Calculated properties

orthorhombic CoUGe in Pnma, orthorhombic by r²SCAN (remark: the magnetic order is undecided) => maximum local magnetic moment 2.02 μB, magnetization 0.25 T, absolute spin polarisation at the Fermi level 44 %; vs lab value: saturation moment per atom = 0.01667 μB (orthorhombic TiNiSi-type, single crystal)